Computed values

GGA-PBEsol predicts that RhAl (P63/mmc) has a density of 7.837 g/cm³, a mean distance to the nearest neighbour of 2.560 Å, a lattice constant a of 2.844 Å, a lattice constant c of 7.857 Å and a mean distance from the Rh site to its 12 nearest neighbours of 2.702 Å. In the lab, RhAl (Pm-3m) shows a density of 8.1 g/cm³ (X-ray).
GGA-PBEsol gives AlAs (+1.5% axial strain in the [110] direction) a density of 3.669 g/cm³, a mean distance to the nearest neighbour of 2.460 Å, a shortest distance from As to its first shell of neighbours of 2.460 Å, a longest distance from As to its first shell of neighbours of 2.471 Å and a mean transverse strain of -0.390 %. Experimentally, unstrained AlAs (cubic, F-43m) has a density of 3.731 g/cm³ (single crystal).
GGA-PBEsol gives Sr4SO3 (Pm-3m) a density of 4.531 g/cm³, a mean distance to the nearest neighbour of 2.702 Å, a lattice constant a of 5.404 Å, a mean distance from O to its 6 nearest neighbours of 2.702 Å and a mean distance from S to its 6 nearest neighbours of 2.702 Å.
GGA-PBEsol predicts that RuCuTi2 (P4/mmm) has a density of 7.697 g/cm³, a mean distance to the nearest neighbour of 2.630 Å, a lattice constant a of 3.054 Å, a lattice constant c of 6.021 Å and a mean distance from the Ti site to its 14 nearest neighbours of 2.807 Å.
GGA-PBEsol gives zinc-blende CdTe (F-43m) (+1.5% biaxial strain in the (001) plane) a density of 5.833 g/cm³, a mean distance to the nearest neighbour of 2.811 Å, a shortest distance from Cd to its first shell of neighbours of 2.811 Å, a longest distance from Cd to its first shell of neighbours of 2.811 Å and a strain normal to the (001) plane of -2.047 %. Measurements on unstrained CdTe (cubic, F-43m) find a density of 5.86 g/cm³.
GGA-PBEsol predicts that NbMoN2 (Pmm2) has a density of 8.776 g/cm³, a mean distance to the nearest neighbour of 2.187 Å, a lattice constant a of 2.835 Å, a lattice constant b of 2.889 Å, a lattice constant c of 5.009 Å and a mean distance from the Nb site to its 6 nearest neighbours of 2.195 Å.
GGA-PBEsol gives Hg3PbF8 (Pm-3m) a density of 8.966 g/cm³, a mean distance to the nearest neighbour of 2.426 Å, a lattice constant a of 5.625 Å, a mean distance from Pb to its 8 nearest neighbours of 2.481 Å and a mean distance from Hg to its 8 nearest neighbours of 2.421 Å.
GGA-PBEsol gives RbLiSe (P4/nmm) a density of 3.679 g/cm³, a mean distance to the nearest neighbour of 2.899 Å, a lattice constant a of 4.562 Å, a lattice constant c of 7.435 Å and a mean distance from the Se site to its 4 nearest neighbours of 2.650 Å.
GGA-PBEsol predicts that Na (R-3m) has a density of 1.050 g/cm³, a mean distance to the nearest neighbour of 3.592 Å and a mean distance from Na to its 8 nearest neighbours of 3.615 Å. Experimentally, Na (bcc, Im-3m) has a density of 0.97 g/cm³.
GGA-PBEsol predicts that GaSb (-1.2% (001) biaxial strain) has a density of 5.651 g/cm³, a mean distance to the nearest neighbour of 2.634 Å, a shortest distance from Sb to its first shell of neighbours of 2.634 Å, a longest distance from Sb to its first shell of neighbours of 2.634 Å and a strain normal to the (001) plane of 1.013 %. In the lab, unstrained GaSb (zincblende, F-43m) shows a density of 5.6 g/cm³ (300 K).
GGA-PBEsol gives GaP a density of 4.157 g/cm³, a mean distance to the nearest neighbour of 2.355 Å, a lattice constant a of 5.439 Å and a mean distance from the Ga site to its 4 nearest neighbours of 2.355 Å. As measured, it has a density of 4.13 g/cm³ (zincblende, 300 K) and a = 5.451 Å (powder X-ray diffraction).
GGA-PBEsol predicts that AlB2-type VB2 (P6/mmm) has a density of 5.242 g/cm³, a mean distance to the nearest neighbour of 1.907 Å, a lattice constant a of 2.981 Å, a lattice constant c of 2.986 Å and a mean distance from the V site to its 12 nearest neighbours of 2.279 Å. In the lab, it shows a density of 5.1 g/cm³ (hexagonal, theoretical density) and a = 2.998, c = 3.056 Å (C32, V-rich).
GGA-PBEsol predicts that TiAgCuW (P4mm) has a density of 11.23 g/cm³, a mean distance to the nearest neighbour of 2.685 Å, a lattice constant a of 2.700 Å, a lattice constant c of 8.176 Å and a mean distance from the W site to its 12 nearest neighbours of 2.750 Å.
GGA-PBEsol gives SnZnSe2 (P-4m2) a density of 4.934 g/cm³, a mean distance to the nearest neighbour of 2.573 Å, a lattice constant a of 4.163 Å, a lattice constant c of 6.644 Å and a mean distance from the Sn site to its 4 nearest neighbours of 2.880 Å.
r²SCAN predicts that TaSiC2 (P-4m2) has a density of 7.837 g/cm³, a mean distance to the nearest neighbour of 1.969 Å, a lattice constant a of 3.222 Å, a lattice constant c of 4.757 Å and a mean distance from the Ta site to its 4 nearest neighbours of 2.076 Å.
GGA-PBEsol predicts that AuCu3-type YSn3 has a density of 7.373 g/cm³, a mean distance to the nearest neighbour of 3.285 Å, a lattice constant a of 4.645 Å and a mean distance from the Y site to its 12 nearest neighbours of 3.285 Å. When YSn3 (Pm-3m) is measured, a = 4.667 Å (experimental value quoted from Kawashima et al.).